{"compound": "hcp cobalt", "system": "under +3% shear between [1-100] and [0001]", "measured": "unstrained Co (P63/mmc): saturation moment per atom = 1.7 μB (0 K)", "method": "r2SCAN", "magnetization M [μ_B/atom]": 1.7}
{"compound": "WRuCoPt", "space_group": "Pmmm", "method": "r2SCAN", "magnetization M [μ_B/atom]": 0.3}
{"compound": "CePdP", "space_group": "P63/mmc", "method": "PBEsol", "magnetization M [μ_B/atom]": 0.3}
{"compound": "A15 iron", "system": "+1.2% (001) biaxial strain", "measured": "unstrained Fe (phase not stated): saturation moment per atom = 2.2 μB (300 K, bulk value)", "method": "PBEsol+SOC", "remark": "doubtful: the result may owe much to the strain of another method's geometry", "magnetization M [μ_B/atom]": 2.4}
{"compound": "Rb4IrO4", "space_group": "C2/m", "system": "on the lattice of Cs4IrO4", "method": "HSE06", "magnetization M [μ_B/atom]": 0.3}
{"compound": "VTlF3", "space_group": "Pm-3m", "method": "mTASK", "magnetization M [μ_B/atom]": 0.0}
{"compound": "Ag2CrInO4", "space_group": "C2/m", "method": "HSE06", "remark": "not the ground state", "magnetization M [μ_B/atom]": 0.0}
{"compound": "CoNi3Cu2", "space_group": "P3m1", "method": "PBEsol", "magnetization M [μ_B/atom]": 0.5}
{"compound": "CsOsF6", "space_group": "R-3m", "method": "r2SCAN+D3(BJ)", "magnetization M [μ_B/atom]": 0.4}
{"compound": "FeCd2", "space_group": "Cmcm", "method": "r2SCAN", "magnetization M [μ_B/atom]": 0.9}
{"compound": "manganese mononitride", "space_group": "I4/mmm", "method": "HSE03", "magnetization M [μ_B/atom]": 0.0}
{"compound": "ScRuCo2C", "space_group": "P4/mmm", "method": "r2SCAN", "magnetization M [μ_B/atom]": 0.3}
{"compound": "rhombohedral LaFeO3", "space_group": "R-3c", "system": "+2.4% biaxial strain in the (0001) plane, other dimensions held", "measured": "unstrained LaFeO3 (orthorhombic perovskite, Pnma): saturation moment per atom = 0.0088 μB (single crystal, in a saturating field, weak ferromagnetic moment of canted antiferromagnet, bulk)", "method": "r2SCAN+rVV10", "magnetization M [μ_B/atom]": 1.0}
{"compound": "SbCrO3", "space_group": "R3c", "method": "LDA", "magnetization M [μ_B/atom]": 0.0}
{"compound": "TmBi2O4Br", "space_group": "P4/mmm", "system": "+0.75% (001) biaxial strain", "method": "HISS", "magnetization M [μ_B/atom]": 0.2}
{"compound": "L12 Fe3Ge", "system": "-3% uniaxial deformation along [111], cell otherwise fixed", "measured": "unstrained Fe3Ge (Pm-3m): net moment = 1.65 μB/atom (by magnetisation measurements)", "method": "r2SCAN", "magnetization M [μ_B/atom]": 1.9}